DFT results

crystal  space group  system  theory  remark  result  lab value
Si8C3Ge5  Cm, No. 8  -  PET-OMat-S (machine-learned potential)  -  formation energy from the elements 0.29 eV per atom  -
Pd3PtGe2Si2  Pm, No. 6  -  PBEsol  -  formation energy from the elements -0.58 eV per atom  -
CsCl-type TiRu  -  -1.2% uniaxial strain along [110]  PET-OMat-S (machine-learned potential)  -  volume 14.5 Å3/atom  unstrained TiRu (Pm-3m): volume = 14.47 Å³/atom (diffraction)
BiSbSeTe2  -  nanosheet, +1.5% uniaxial strain in its plane, at right angles to a shortest lattice vector  GLLB-SC  doubtful  hole effective mass (harmonic mean over directions) 0.515 m0  -
SnIn2Te4  -  sheet  PBEsol  -  workfunction 5.00 eV  -
anti-Ruddlesden–Popper Ba4As2O  I4/mmm, No. 139  +1.6% biaxial strain in the (100) plane  HSE06@PBE  -  theoretical energy gap 1.26 eV  -
Pb3Cd3S2Se4  P4mm, No. 99  +0.8% biaxial strain in the (110) plane  PBE  -  volume 26.5 Å3/atom  -
Mo6AlIn  Pm-3, No. 200  -  SevenNet-l3i5 (machine-learned potential)  -  volume 16.1 Å3/atom  -
MgHgTe2  P4/mmm, No. 123  -  PBEsol+D3(BJ)  -  DOS within ~0.2 eV of EF 0.346 states/eV per atom  -
Ti4Pt3NiGe4  R3m, No. 160  -  r2SCAN  -  formation energy from the elements -0.91 eV per atom  -
Ru2PdNiSi8  P2/m, No. 10  -  r2SCAN  -  volume 14.6 Å3/atom  -
KLaInTaO6  P4mm  -  HSE06  -  theoretical energy gap 2.89 eV  -